First-principles data

When K₃SnBS₅ (space group Cm) is calculated with r²SCAN+rVV10, the atomic volume is 28.3 Å³ per atom.

We ran r2SCAN on Cu₃Sc₂GaO₆ (space group P6₃22) and found that its atomic volume is 12.1 Å³ per atom.

When HfGeSe (space group P4/nmm) is calculated with r²SCAN+rVV10, the atomic volume is 18.6 Å³ per atom. Experiment gives HfGeSe (P4/nmm) a volume of 18.61 Å³/atom (diffraction).

When Bi₆Cu₅O₁₂(001) (space group P1̄) is calculated with r²SCAN+U+rVV10, the IP is 4.77 eV.

We ran r²SCAN+rVV10 on PdHf₂Te₄ (space group P3̄m1) and found that its compression modulus is 42 GPa.

We ran r2SCAN on WZnB(010) (space group Cmcm) (remark: on (010), next to W and Zn) and found that its r²SCAN barrier height Eb for dissociative chemisorption of gaseous H₂ is 1.11 eV, its r2SCAN TS energy for H₂ dissociation relative to the gas-phase molecule and clean surface is 1.11 eV and its final-state energy for H₂ dissociation onto adjacent sites (r2SCAN) is 0.21 eV.

When VO (space group Pmmn) is calculated with r²SCAN+U, the density is 5.55 g cm⁻³ and the formation energy with respect to competing phases is -13 meV per atom. Experimentally, VO (Fm-3m) has a density of 5.758 g/cm³.

We ran r²SCAN+rVV10 on In₄As₃Te (space group I4̄2m) and found that its density is 5.41 g cm⁻³, its formation energy with respect to competing phases is 108 meV per atom, its cohesion energy is 3.05 eV/atom and its total density of states (TDOS) at EF is 0.30 per eV per atom.

When KBTeO5 (space group Pna21) is calculated with r2SCAN, the formation energy per atom is -1.78 eV/atom.

We ran r2SCAN on SrCa₂SiO₅ (space group R3m) and found that its density is 3.54 g cm⁻³, its formation energy with respect to competing phases is 68 meV per atom and its cohesion energy is 5.98 eV/atom.

We ran r²SCAN+rVV10 on InGa7Sb8 (space group F-43m) and found that its atomic volume is 29.2 Å³ per atom.

When Zr₅Si₆Se₄ (space group P4/n) is calculated with r2SCAN, the ⟨γ⟩_Wulff is 0.57 J/m², the fraction of the Wulff shape covered by the predominant {hkl} family is 68 %, the flatness of the minimum-surface-energy crystal shape is 4.51, the Wulff shape elongation is 1, the equilibrium morphology sphericity is 0.65 and the energy of formation for a particle 5 nanometres in size is -0.893 eV/atom.

We ran a Pourbaix diagram (r²SCAN, with tabulated energies of ions and oxides) on La₃ThW₆O₂₄ (space group P1) (pH: 7) and found that its Gibbs free energy relative to the stable Pourbaix phases at 1.23 V and pH 7 is 0.10 eV/atom, its dissolved plus gaseous atom fraction on an O- and H-free basis (pH = 7, E = 1.23 V) is 90 % and its V(O-containing solid products)/V(parent) at pH 7, E = 1.23 V is 0.1.

When Pd₂(SeO₃)(TeO₃) (space group Pm) is calculated with HSE06, the theoretical band gap Eg is 2.45 eV.

We ran PBEsol on CaPd₅Te₂ (space group I4/mmm) and found that its shear modulus μ is 29 GPa and its Young modulus is 75 GPa.

We ran r2SCAN on CaAl₂SiO₆ (space group P1̄) and found that its density is 3.43 g cm⁻³, its formation energy with respect to competing phases is 18 meV per atom and its cohesion energy is 6.39 eV/atom. As measured, CaAl2SiO6 (diopside type, C2/c) has a density of 3.435 g/cm³ (298 K, X-ray).

We ran rev-vdW-DF2 on Ga8AsBr8Cl7 (space group C2) and found that its density is 3.54 g cm⁻³ and its formation energy with respect to competing phases is 101 meV per atom.

We ran r²SCAN+rVV10 on Hf₆Ge₇Se₇ (space group I4/mmm) and found that its formation energy per atom is -0.96 eV/atom.

We ran PBEsol on Ti₂Rh₃GeSb₃ (space group P3m1) and found that its compression modulus is 143 GPa.

When CaMg₂N₂ (space group P3̄m1) is calculated with r2SCAN, the density is 2.97 g cm⁻³, the formation energy with respect to competing phases is -48 meV per atom and the cohesion energy is 4.00 eV/atom.

When FeB-type ZrGe is calculated with r2SCAN, the theoretical band gap Eg is 0.00 eV. Experiment gives it a band gap of 0 eV (metallic, no gap).

When LaCu₄P₂ (space group R3̄m) is calculated with LDA, the density is 7.48 g cm⁻³ and the total density of states (TDOS) at EF is 0.21 per eV per atom.

When TaTe2 (space group C2/m) is calculated with r²SCAN+D4, the compression modulus is 39 GPa.

When K₄Bi₃SbO₁₂(101̄1) (space group R3) is calculated with r2SCAN (remark: may be polar), the γ_surf is 0.78 J/m².